First-principles data

formula, space group, observed, functional, remark, result
RaGaAs, "P3m1, no. 156", -, PBEsol, -, elastic constant C44 37.27 GPa; Poisson's ratio (Hill average) 0.270; longitudinal speed of sound in a polycrystal 3.141 km/s; transverse speed of sound in a polycrystal 1.763 km/s; elastic Debye temperature 189.3 K
TiMoSi, "P-62m, no. 189", -, PET-OMat-S (machine-learned potential), -, elastic constant C44 90.19 GPa; Poisson's ratio (Hill average) 0.304; longitudinal speed of sound in a polycrystal 6.864 km/s; transverse speed of sound in a polycrystal 3.645 km/s; elastic Debye temperature 489.9 K
Sc2Pd2Pb, "P4/mbm, no. 127", -, SevenNet-0 (machine-learned potential), -, elastic constant C44 23.03 GPa; highest zone-centre vibration of the computed cell 191.9 cm⁻¹; Poisson's ratio (Hill average) 0.400; longitudinal speed of sound in a polycrystal 3.839 km/s; transverse speed of sound in a polycrystal 1.570 km/s; elastic Debye temperature 194.6 K
Ti4C3S, "P63/mmc, no. 194", -, GFN1-xTB (tight binding), -, elastic constant C44 95.56 GPa; Poisson's ratio (Hill average) 0.287
CoTeBr, "R3m, no. 160", -, rVV10, -, elastic constant C44 7.44 GPa; Poisson's ratio (Hill average) 0.293
Ga2S2Te, I41md, -, PBEsol, -, elastic constant C44 21.44 GPa; Poisson's ratio (Hill average) 0.209; longitudinal speed of sound in a polycrystal 3.519 km/s; transverse speed of sound in a polycrystal 2.133 km/s; elastic Debye temperature 239.7 K
ZrTa2Fe3, "P4/mmm, no. 123", -, EAM (force field), -, elastic constant C44 88.63 GPa; Poisson's ratio (Hill average) 0.349; longitudinal speed of sound in a polycrystal 4.311 km/s; transverse speed of sound in a polycrystal 2.074 km/s; elastic Debye temperature 285.2 K
Cu5O8, "F-43m, no. 216", -, r2SCAN, doubtful, elastic constant C44 52.57 GPa; largest spin moment on one atom 0.736 μB; Poisson's ratio (Hill average) 0.371; longitudinal speed of sound in a polycrystal 5.797 km/s; transverse speed of sound in a polycrystal 2.625 km/s; elastic Debye temperature 402.8 K
HgMoIr2, "P4/mmm, no. 123", -, PET-OMat-S (machine-learned potential), -, elastic constant C44 64.70 GPa; Poisson's ratio (Hill average) 0.336; longitudinal speed of sound in a polycrystal 4.202 km/s; transverse speed of sound in a polycrystal 2.090 km/s; elastic Debye temperature 275.5 K
Ti2Cu3Al, "P63/mmc, no. 194", -, EAM (force field), -, elastic constant C44 20.78 GPa; Poisson's ratio (Hill average) 0.362; longitudinal speed of sound in a polycrystal 4.973 km/s; transverse speed of sound in a polycrystal 2.315 km/s; elastic Debye temperature 319.1 K
Ta3W4Mo2, "P-3m1, no. 164", -, EAM (force field), -, elastic constant C44 112.0 GPa; Poisson's ratio (Hill average) 0.304; longitudinal speed of sound in a polycrystal 4.994 km/s; transverse speed of sound in a polycrystal 2.652 km/s; elastic Debye temperature 347.1 K
Ca5Ag, "P4/mmm, no. 123", -, PET-OMAD-S (machine-learned potential), -, elastic constant C44 15.21 GPa; Poisson's ratio (Hill average) 0.279; longitudinal speed of sound in a polycrystal 3.857 km/s; transverse speed of sound in a polycrystal 2.136 km/s; elastic Debye temperature 216.7 K
LaNbSi3, P63/mmc, -, PET-MAD-S 1.6 (machine-learned potential), -, elastic constant C44 62.83 GPa; Poisson's ratio (Hill average) 0.221; longitudinal speed of sound in a polycrystal 6.171 km/s; transverse speed of sound in a polycrystal 3.692 km/s; elastic Debye temperature 452.3 K
TaRh2Ni, "I4/mmm, no. 139", -, MACE-MPA-0 (machine-learned potential), -, elastic constant C44 122.1 GPa; Poisson's ratio (Hill average) 0.316; longitudinal speed of sound in a polycrystal 5.198 km/s; transverse speed of sound in a polycrystal 2.698 km/s; elastic Debye temperature 371.2 K
VTa3NbC5, "R3m, no. 160", -, PET-OMat-S (machine-learned potential), -, elastic constant C44 209.8 GPa; Poisson's ratio (Hill average) 0.251
La5TlS4, "I4/m, no. 87", -, PET-MAD-S 1.6 (machine-learned potential), -, elastic constant C44 22.85 GPa; highest zone-centre vibration of the computed cell 236.1 cm⁻¹; Poisson's ratio (Hill average) 0.297; longitudinal speed of sound in a polycrystal 4.388 km/s; transverse speed of sound in a polycrystal 2.356 km/s; elastic Debye temperature 259.8 K
Ni, Fm-3m, "C44 123.5 GPa (10 MHz pulse-echo), ordered moment 0.6 μB (for Ni, reduced to saturation at 0 K), Poisson's ratio 0.3 (fcc), longitudinal speed of sound 5600 m/s (298 K), transverse speed of sound 3078 m/s (293 K, unmagnetized, hard), Debye temperature 450 K (calorimetric, low-temperature limit)", PBEsol, -, elastic constant C44 148.0 GPa; largest spin moment on one atom 0.636 μB; Poisson's ratio (Hill average) 0.295; longitudinal speed of sound in a polycrystal 6.293 km/s; transverse speed of sound in a polycrystal 3.391 km/s; elastic Debye temperature 516.7 K
ZrNi6Si4, P-6m2, -, PBEsol, -, elastic constant C44 102.1 GPa; Poisson's ratio (Hill average) 0.315
Fe3Co5Pd2, "P3m1, no. 156", -, EAM (force field), -, elastic constant C44 45.59 GPa; Poisson's ratio (Hill average) 0.360
Co2AgCu, "P3m1, no. 156", -, SevenNet-l3i5 (machine-learned potential), -, elastic constant C44 33.33 GPa; Poisson's ratio (Hill average) 0.367
TiNi12Sb3, "P4/mmm, no. 123", -, SevenNet-l3i5 (machine-learned potential), -, elastic constant C44 70.28 GPa; Poisson's ratio (Hill average) 0.348
PdNi7, "R-3m, no. 166", -, EAM (force field), -, elastic constant C44 61.01 GPa; Poisson's ratio (Hill average) 0.315
W2Rh9Zn, P4/mmm, -, PET-OMAD-S (machine-learned potential), -, elastic constant C44 171.4 GPa; Poisson's ratio (Hill average) 0.269
Mg6PtGa2, "P-62m, no. 189", -, PBEsol, -, elastic constant C44 29.87 GPa; Poisson's ratio (Hill average) 0.284; longitudinal speed of sound in a polycrystal 4.361 km/s; transverse speed of sound in a polycrystal 2.395 km/s; elastic Debye temperature 297.5 K
Ni2CuAl, "I-4m2, no. 119", -, SevenNet-l3i5 (machine-learned potential), -, elastic constant C44 82.66 GPa; Poisson's ratio (Hill average) 0.370
LaZr2Ir2, "I4/mmm, no. 139", -, PET-OMAD-S (machine-learned potential), -, elastic constant C44 14.62 GPa; Poisson's ratio (Hill average) 0.395; longitudinal speed of sound in a polycrystal 4.025 km/s; transverse speed of sound in a polycrystal 1.680 km/s; elastic Debye temperature 201.1 K
ScTi2Ir9, P4/mmm, -, PET-MAD-S 1.6 (machine-learned potential), -, elastic constant C44 200.9 GPa; Poisson's ratio (Hill average) 0.243
Mg2FeTaO6, R3, -, SevenNet-0 (machine-learned potential), not the ground state, elastic constant C44 67.01 GPa; Poisson's ratio (Hill average) 0.300
V3Zn3Al, "P63/m, no. 176", -, PET-OMAD-S (machine-learned potential), -, elastic constant C44 38.66 GPa; Poisson's ratio (Hill average) 0.345; longitudinal speed of sound in a polycrystal 5.469 km/s; transverse speed of sound in a polycrystal 2.663 km/s; elastic Debye temperature 374.2 K
CsCdTlCl6, "P312, no. 149", -, MACE-MPA-0 (machine-learned potential), -, elastic constant C44 3.30 GPa; Poisson's ratio (Hill average) 0.279; longitudinal speed of sound in a polycrystal 2.019 km/s; transverse speed of sound in a polycrystal 1.118 km/s; elastic Debye temperature 111.0 K
BeCd4S5, "I-4, no. 82", -, PET-OMAD-S+D3(BJ) (machine-learned potential), -, elastic constant C44 31.33 GPa; highest zone-centre vibration of the computed cell 523.4 cm⁻¹; Poisson's ratio (Hill average) 0.357; longitudinal speed of sound in a polycrystal 4.564 km/s; transverse speed of sound in a polycrystal 2.150 km/s; elastic Debye temperature 259.3 K
CsCrVCl6, "P312, no. 149", -, PET-OMat-S (machine-learned potential), -, elastic constant C44 5.36 GPa; Poisson's ratio (Hill average) 0.310; longitudinal speed of sound in a polycrystal 3.307 km/s; transverse speed of sound in a polycrystal 1.734 km/s; elastic Debye temperature 184.6 K